{"compound": "monoclinic potassium vanadium tungsten oxide (KVWO6)", "space_group": "Cm", "method": "HSE06", "theoretical least direct gap [eV]": 4.49}
{"compound": "cubic strontium ytterbium sulfide (Sr3YbS4)", "space_group": "Pm-3m", "method": "HSE06", "theoretical least direct gap [eV]": 1.82}
{"compound": "monoclinic silver calcium yttrium sulfide (AgCa2YS4)", "space_group": "P2/m", "method": "HSE06", "theoretical least direct gap [eV]": 2.43}
{"compound": "orthorhombic cesium beryllium hydride (CsBeH3)", "space_group": "Immm", "method": "r2SCAN+rVV10", "theoretical least direct gap [eV]": 4.73}
{"compound": "monoclinic RhSi3As3", "space_group": "Cm", "method": "HSE06", "theoretical least direct gap [eV]": 1.58}
{"compound": "orthorhombic BeCdSi2O6", "space_group": "C222", "method": "HSE06", "theoretical least direct gap [eV]": 5.75}
{"compound": "monoclinic LiIO2F2", "space_group": "P2_1", "method": "HSE06", "theoretical least direct gap [eV]": 6.05}
{"compound": "rhombohedral strontium lanthanum titanium oxide (Sr2La4Ti5O18)", "space_group": "R-3", "method": "r²SCAN", "theoretical least direct gap [eV]": 3.00}
{"compound": "RbLiTiO3", "space_group": "Cmcm", "method": "HSE06", "theoretical least direct gap [eV]": 5.21}
{"compound": "β-GaSe", "space_group": "P6_3/mmc", "method": "HSE06", "theoretical least direct gap [eV]": 1.90, "expt.": "smallest direct gap = 1.97 eV (powder, diffuse reflectance)"}
{"compound": "monoclinic bismuth cadmium sulfide (Bi2CdS4)", "space_group": "C2/m", "method": "r²SCAN", "theoretical least direct gap [eV]": 1.88}
{"compound": "tetragonal Al2MgSiAs4", "space_group": "I-42m", "method": "r2SCAN+rVV10", "theoretical least direct gap [eV]": 1.64}
{"compound": "tetragonal ZrCs2SeCl4", "space_group": "P4mm", "method": "PBE0", "theoretical least direct gap [eV]": 4.02, "density [g/cm³]": 3.20}
{"compound": "monoclinic mercury vanadium oxide (Hg3V2O8)", "space_group": "P2_1/c", "method": "HSE06", "theoretical least direct gap [eV]": 4.01}
{"compound": "tetragonal sodium thallium barium telluride (NaTlBa2Te4)", "space_group": "I-42m", "method": "HSE06", "theoretical least direct gap [eV]": 1.61}
{"compound": "tetragonal barium bismuth oxide (Ba4Bi2O)", "space_group": "I4mm", "method": "HSE06", "theoretical least direct gap [eV]": 1.10, "density [g/cm³]": 6.19, "energy above competing phases [meV/atom]": -70}